Simulation summary

formula  symmetry  method  volume [Å³/atom]  experimental value
ZnAuO2  P-1  r²SCAN  12.4  -
C₈H₈BrNO₄S  P-1  r²SCAN+rVV10  10.4  volume 11.20 Å³/atom (296 K, diffraction)
Li₂ScTiO₄  Imm2  r²SCAN+U  9.7  -
NaCaPuF₆  P3  r²SCAN  13.0  -